{"formula": "Ga₂NiY", "sg": "R3̄m, rhombohedral", "xc": "r2SCAN", "electron-phonon resistivity at 300 K [μΩ·cm]": 24.7}
{"formula": "CaPdRhGe2", "sg": "I-4m2", "xc": "PBEsol", "electron-phonon resistivity at 300 K [μΩ·cm]": 24.7}
{"formula": "GeO2", "sg": "I41/amd", "xc": "PBEsol", "formation energy per atom [eV/atom]": -1.67, "measured": "GeO2 (phase not stated): formation enthalpy -128.6 kcal/mol (298 K)"}
{"formula": "FrI₃Mg", "sg": "P6₃/mmc, hexagonal", "xc": "r2SCAN", "electron effective mass m* [m₀]": 0.48}
{"formula": "CuNiTe", "sg": "F4̄3m, cubic", "case": "P = 10 GPa", "xc": "PBEsol", "cell volume per atom [A^3/atom]": 15.0}
{"formula": "L12 Fe₃Pt", "xc": "r2SCAN", "net magnetization [μB per atom]": 2.33, "measured": "saturation moment per atom 2.2 μB (Cu3Au (L1_2) type, ordered, extrapolated to 0 K, magnetization)"}
{"formula": "ordered Hf₀.₅Zr₀.₅Rh₃", "sg": "P4/mmm, tetragonal", "case": "at the lattice parameters of HfNbRh₆", "xc": "r2SCAN", "calculated band gap Eg [eV]": 0.00}
{"formula": "sodium hexachloroplumbate", "sg": "P3̄m1, trigonal", "xc": "PET-OMat-S (machine-learned potential)", "remark": "without LO-TO splitting", "top zone-centre optical mode [cm^-1]": 255}
{"formula": "RuCoAl2", "sg": "Cmmm", "xc": "r²SCAN+rVV10", "cell volume per atom [A^3/atom]": 12.3}
{"formula": "alpha-tin monosulfide", "sg": "Pnma, orthorhombic", "case": "-3% isotropic strain within the (001) plane", "xc": "LDA", "lowest zone-center optical phonon frequency (negative if imaginary) [cm^-1]": 49.38}
{"formula": "Hf₃O₈W", "sg": "Immm, orthorhombic", "xc": "HSE12", "cell volume per atom [A^3/atom]": 12.3}
{"formula": "AgCuSr₂", "sg": "P4/mmm, tetragonal", "xc": "HSE06", "formation energy per atom [eV/atom]": -0.08}
{"formula": "AgBi₂CuIn₂", "sg": "F222, orthorhombic", "xc": "PBEsol", "lowest zone-center optical phonon frequency (negative if imaginary) [cm^-1]": 36.77}
{"formula": "CoMn₃Ni₂", "sg": "Pmmm, orthorhombic", "xc": "PET-OMat-S (machine-learned potential)", "remark": "not the ground state", "lowest zone-center optical phonon frequency (negative if imaginary) [cm^-1]": 123.2}
{"formula": "PbTa₂", "sg": "I4/mmm, tetragonal", "case": "-2.4% isotropic strain within the (110) plane", "xc": "LDA", "density of electronic states g(E) within roughly 0.2 eV on either side of the Fermi level [states/eV per atom]": 0.401, "mean magnitude of the group velocity on the Fermi surface [10⁵ m/s]": 5.265, "E_strained − E_unstrained [meV atom⁻¹]": 24.99, "direction-averaged in-plane stress σip (positive for tension) [GPa]": -9.165}
{"formula": "bismuth oxide", "sg": "Fdd2, orthorhombic", "xc": "optB88-vdW", "cell volume per atom [A^3/atom]": 24.1, "measured": "Bi2O3 (P-421c): volume 16.91 Å³/atom (diffraction)"}
{"formula": "Rb2Pt3Te4", "sg": "Fmmm", "xc": "PBEsol", "remark": "without LO-TO splitting", "top zone-centre optical mode [cm^-1]": 195}
{"formula": "AuCu₂In₂", "sg": "P3m1, trigonal", "xc": "PET-OMat-S (machine-learned potential)", "shear modulus (VRH average) [GPa]": 24.15, "aggregate Young's modulus Y (VRH) [GPa]": 65.94, "C11 [GPa]": 110.3, "C12 [GPa]": 78.39, "C13 [GPa]": 46.75, "C33 [GPa]": 172.3}
{"formula": "CP₂V₂", "sg": "C2/m, monoclinic", "xc": "rVV10", "cell volume per atom [A^3/atom]": 11.9}
{"formula": "Au2SnSb", "sg": "R-3m", "xc": "r2SCAN", "remark": "without LO-TO splitting", "top zone-centre optical mode [cm^-1]": 115}
{"formula": "AlCaCu", "sg": "P6̄m2, hexagonal", "xc": "HSE06", "density of electronic states g(E) within roughly 0.2 eV on either side of the Fermi level [states/eV per atom]": 0.509, "mean magnitude of the group velocity on the Fermi surface [10⁵ m/s]": 7.744}
{"formula": "SSeSi", "sg": "C2/m, monoclinic", "xc": "HSE06+D3", "calculated direct band gap [eV]": 3.834}
{"formula": "AgF₄Sb", "sg": "P4/mmm, tetragonal", "xc": "r2SCAN", "remark": "without LO-TO splitting", "top zone-centre optical mode [cm^-1]": 373}
{"formula": "HfMnPtTi", "sg": "P4mm, tetragonal", "xc": "PBEsol", "lowest zone-center optical phonon frequency (negative if imaginary) [cm^-1]": 111.3}
{"formula": "BrClILa", "sg": "Pm, monoclinic", "xc": "r2SCAN", "lowest zone-center optical phonon frequency (negative if imaginary) [cm^-1]": 60.27}
{"formula": "CuGe₂La₂Pd", "sg": "P6̄m2, hexagonal", "xc": "rev-vdW-DF2", "cell volume per atom [A^3/atom]": 23.0}
{"formula": "Ta2WMoN4", "sg": "Pmm2", "xc": "MACE-MPA-0 (machine-learned potential)", "formation energy per atom [eV/atom]": -0.70}
{"formula": "Br₂I₂In₂Pb", "sg": "C2/m, monoclinic", "xc": "PBEsol", "static dielectric constant κ": 25.7}
{"formula": "Cd₈S₆SeTe", "sg": "R3m, rhombohedral", "xc": "PET-OMAD-S (machine-learned potential)", "lowest zone-center optical phonon frequency (negative if imaginary) [cm^-1]": 17.76}
{"formula": "CaSe₂Sn", "sg": "R3̄m, rhombohedral", "xc": "LDA", "C13 [GPa]": 45.02, "C33 [GPa]": 91.07, "C44 [GPa]": 48.57, "Poisson's ratio from the Hill-averaged bulk and shear moduli": 0.266, "aggregate compressional wave velocity VP [km s⁻¹]": 4.411, "vt (polycrystal) [km s⁻¹]": 2.492}
{"formula": "cobalt carbodiimide", "sg": "P6₃/mmc, hexagonal", "case": "-3% isotropic strain within the (0001) plane", "xc": "rMS-RPBEl", "density of electronic states g(E) within roughly 0.2 eV on either side of the Fermi level [states/eV per atom]": 0.334, "E_strained − E_unstrained [meV atom⁻¹]": 12.45, "direction-averaged in-plane stress σip (positive for tension) [GPa]": -7.081}
{"formula": "Al₃As₃InSb", "sg": "P3m1, trigonal", "case": "at the lattice parameters of GaAl₃SbAs₃", "xc": "PBEsol", "remark": "without LO-TO splitting", "top zone-centre optical mode [cm^-1]": 392}